## hexagonal BaSr5O6 [P-62m]
DD-r2SCANH results
calculated band gap Eg: 5.49 eV

## trigonal Pb4Sn2SeTe5 [P3m1]
mBEEF results
calculated band gap Eg: 0.59 eV

## tetragonal GeSi5 [I-4m2], at 2 GPa
DFT (LDA) results
calculated band gap Eg: 0.37 eV

## hexagonal Ca2InCuP2 [P-6m2], at the lattice parameters of Ca2AuCuP2
hybrid DFT (HSE06) results
calculated band gap Eg: 0.00 eV

## rhombohedral LaNiO3
hybrid DFT (HSE06) results
calculated band gap Eg: 0.00 eV
observed: band gap = 0 eV (a metal, no gap)

## rhombohedral Mg2In2O5 [R3m], ε_[0001] = -1.5%, uniaxial
hybrid DFT (HSE06) results
calculated band gap Eg: 2.85 eV

## orthorhombic WAlO4 [Cmmm], -4.5% [001] uniaxial strain, lateral dimensions fixed
DFT (r2SCAN) results
calculated band gap Eg: 0.00 eV

## chalcopyrite zinc silicon nitride
QSGW results
calculated band gap Eg: 5.42 eV

## trigonal Ti2CN [P3m1]
HISS results
calculated band gap Eg: 0.00 eV

## HP-LaPdSn, ε_[11-20] = +1.5%, uniaxial
DFT-PBEsol results
calculated band gap Eg: 0.00 eV

## trigonal CsKAsH [P3m1]
B1WC results
calculated band gap Eg: 1.70 eV

## Zn4S3Se [P3m1]
r2SCAN0+SOC results
calculated band gap Eg: 3.64 eV